DFT results

hybrid DFT (HSE06) run on BiInRb2BrCl5 (space group P1) finished: calculated band gap = 2.81 eV
HISS run on GaInAg2Te4 (space group I-42m) finished: calculated band gap = 0.90 eV; vs experiment: AgGa0.5In0.5Te2 (alloy, I-42d): band gap 1.16 eV (film, 295 K, optical absorption edge)
DSH run on Ga2BN2P (space group Imm2) finished: calculated band gap = 2.28 eV
hybrid DFT (HSE06) run on Al6PAs5(010) slab (space group Cm), film 12.0 angstroms in thickness finished: calculated band gap = 1.68 eV
hybrid DFT (HSE06) run on ZrTiB (space group Cm) finished: calculated band gap = 0.00 eV
hybrid DFT (HSE06) run on GaRh2YSi (space group P4/nmm) finished: calculated band gap = 0.00 eV
hybrid DFT (HSE06) run on Bi3Te2Se2(110) slab (space group C2/m), film 4.2 angstroms in thickness finished: calculated band gap = 0.00 eV
PBEsol+DMFT run on Co2AgAl4 (space group R3m), (11-20) surface, 5.6 Å film finished: calculated band gap = 0.00 eV
hybrid DFT (HSE06) run on Zn2Ir3Fe (space group Cmmm) finished: calculated band gap = 0.00 eV
vdW-DF-cx run on ZnNiHfMg(110) slab (space group F-43m), film 8.9 angstroms in thickness finished: calculated band gap = 0.00 eV
DFT (PBEsol) run on La4SiP2Se (space group P-1) finished: calculated band gap = 0.00 eV
HSEsol run on AlGaCo2, film with its surfaces parallel to the (110) planes, thickness of about 8 Å, with substitution of the outermost Al by Hf finished: calculated band gap = 0.00 eV
sX-LDA run on ScTaO4 (space group Pmn21) finished: calculated band gap = 5.49 eV
hybrid DFT (HSE06) run on InAl3O4 (space group Amm2) finished: calculated band gap = 3.10 eV
sX-LDA run on CsTe (space group Pbam) finished: calculated band gap = 1.39 eV
DFT (PBEsol) run on Zn2CaSr3(110) slab (space group P4mm), film 8.1 angstroms in thickness finished: calculated band gap = 0.00 eV